Task: estimate the DFT (LDA) result for Mg₇S₆Se (Imm2).
Answer: calculated E_g^dir 2.616 eV

In experiments on ZnS (R3m), the volume is 19.85 Å³/atom (15-layer polytype, diffraction).
Task: estimate the DFT (r2SCAN) result for 15R-zinc(II) sulfide (R3m).
Answer: average volume per atom 20 Å^3/atom

Q: What does DFT-PBE give for Mn₆Sn₆Zr (P6/mmm)?
A: The net spin moment is 1.0 μB/atom.

Q: What does DFT-PBEsol give for CuLaNi₄ (P6̄m2) (uniaxial strain ε = +1% along [0001])?
A: The average strain perpendicular to the loading direction is -0.303 %.

Q: What does DFT-PBEsol give for a sheet of Nb2Se2STe (+2% uniaxial strain in its plane, at right angles to a shortest lattice vector, other dimensions held)?
A: The electronic density of states near the Fermi level (within about 0.2 eV) is 0.844 states/eV per atom, the total energy per atom referenced to zero strain is 3.442 meV atom⁻¹ and the σ_2D (uniaxial, tensile positive) is 1.833 N/m.

Q: What does DFT-PBE give for Hf₂N₅NbZr₂ (R3̄m)?
A: The electronic density of states near the Fermi level (within about 0.2 eV) is 0.312 states/eV per atom.

Task: estimate the r²SCAN+rVV10 result for C₂HfSi (P6₃mc).
Answer: hole eff. mass (directional harmonic avg.) 1.304 m_0

Task: estimate the LAK result for BaGeK₂O₄ (I4̄).
Answer: enthalpy of formation -2.2 eV per atom

Q: What does MACE-MPA-0 (machine-learned potential) give for Pb₆S₅Se (P3̄m1)?
A: The average volume per atom is 28 Å^3/atom.

Task: estimate the DFT-PBE result for Ag₂CdSn (P3m1) (-1.5% biaxial strain parallel to (101̄0)).
Answer: electronic density of states near the Fermi level (within about 0.2 eV) 0.314 states/eV per atom, Fermi-surface average of v_F 9.278 10⁵ m/s and avg. in-plane stress (+ = tension) -0.603 GPa

Q: What does PET-OMat-S+D3(BJ) (machine-learned potential) give for CuH₂NaS₂ (Pccm) (+1% biaxial strain parallel to (010)) (remark: doubtful: it relaxed to a cell whose proportions differ from the given one's by over 8%)?
A: The total energy per atom referenced to zero strain is 0.337 meV atom⁻¹ and the avg. in-plane stress (+ = tension) is 0.347 GPa.

Task: estimate the DFT-PBEsol result for Al₂BInP₄ (P3m1) (remark: doubtful: the gap is so narrow that the bands may be crossed or inverted).
Answer: calculated E_g^dir 0.084 eV

Q: What does PBE+D3(BJ) give for HgSeSnTe (Pmm2) (uniaxial strain ε = +4.5% along [010])?
A: The average volume per atom is 28 Å^3/atom.

Task: estimate the DFT (r2SCAN) result for Cr₂O₈Si₂Sr (P3̄c1).
Answer: largest local spin magnetic moment μ_spin 2.800 Bohr magnetons

Task: estimate the LAK result for AgTaO3 (R-3c).
Answer: enthalpy of formation -2.4 eV per atom

Task: estimate the EAM (force field) result for AuCu₆ (R3̄m) (uniaxial strain ε = -1% along [0001]).
Answer: total energy per atom referenced to zero strain 0.675 meV atom⁻¹ and uniaxial normal stress (compression negative) -1.697 GPa

As measured, unstrained SiC (zincblende, F-43m) has an electron mass of 0.31 m_e.
Q: What does vdW-DF-cx give for β-carborundum (uniaxial strain ε = -1% along [001]) (remark: doubtful: the result may have an error that comes from the set-up or the analysis)?
A: The conduction-band effective mass is 0.30 m_0.

Q: What does MACE-MPA-0 (machine-learned potential) give for O₆Pb₂SbSc (Fm3̄m)?
A: The average volume per atom is 14 Å^3/atom.

Q: What does DFT-PBEsol give for C₂Cd₆PtRu (P4/mmm)?
A: The calculated density is 9.687 g/cm^3, the mean nearest-neighbour (NN) spacing is 2.380 Å, the lattice parameter a is 4.390 Å, the c-axis lattice parameter is 8.848 Å and the average of the 2 shortest interatomic distances from the Cd site is 2.201 Å.

Q: What does DFT-PBEsol give for ordered Cd₀.₅Zn₀.₅O (P3m1) (remark: without LO-TO splitting)?
A: The top zone-centre optical mode is 536 cm⁻¹.

Q: What does PBE+U give for Ag₄F₇Fe (F4̄3m)?
A: The net spin moment is 0.0 μB/atom.

Q: What does SCAN give for CaNiOS (Pmmm)?
A: The net spin moment is 0.3 μB/atom.

Q: What does DFT-PBE give for NbO₉Sr₃Ti₂ (P4/mmm) (-4.5% biaxial strain parallel to (001))?
A: The ε_⊥ (normal to the (001) plane) is 3.093 %.

Task: estimate the DFT (r2SCAN) result for ReW₃ (Immm) (uniaxial strain ε = -0.8% along [010]).
Answer: electronic density of states near the Fermi level (within about 0.2 eV) 0.578 states/eV per atom, Fermi-surface average of v_F 6.504 10⁵ m/s, total energy per atom referenced to zero strain 1.402 meV atom⁻¹ and uniaxial normal stress (compression negative) -3.407 GPa